- Nb3AlC2 in P63/mmc: PBE mean atomic volume 13.5 Å³ per atom
- YTaO4 in Cmmm: r2SCAN mean atomic volume 13.3 Å³ per atom; vs measured: YTaO4 (P2/c): volume = 12.25 Å³/atom (diffraction)
- orthorhombic PtSn4 in Ccce: PET-MAD-S 1.6 (machine-learned potential) mean atomic volume 24.0 Å³ per atom; vs measured: volume = 23.39 Å³/atom (diffraction)
- Mn8Fe4B in Fd-3m: PBE mean atomic volume 12.0 Å³ per atom
- rhombohedral NbTaC2 in R-3m: PBE mean atomic volume 11.2 Å³ per atom
- cubic Mg3Sb2P4 in P-43m, (001) biaxial strain, ε = +3.6%: PBE mean atomic volume 27.4 Å³ per atom
- omega-phase Ti: PBEsol mean atomic volume 16.4 Å³ per atom; vs measured: Ti (P63/mmc): volume = 17.66 Å³/atom (diffraction)
- 4H-Ag in P63/mmc, started as P63/mmc: GFN1-xTB (tight binding) mean atomic volume 18.9 Å³ per atom; vs measured: volume = 18.04 Å³/atom (diffraction)
- rhombohedral Mg2SSe in R3m: LDA mean atomic volume 24.1 Å³ per atom
- LiFeS2O8 in C2/m: PBEsol mean atomic volume 11.5 Å³ per atom
- cubic AlN in F-43m: r2SCAN+D3(BJ) mean atomic volume 10.4 Å³ per atom; vs measured: AlN (P63mc): volume = 10.43 Å³/atom (diffraction)
- ZrNb3C4 in R-3m, -3% biaxial strain in the (0001) plane: PET-OMAD-S (machine-learned potential) mean atomic volume 11.0 Å³ per atom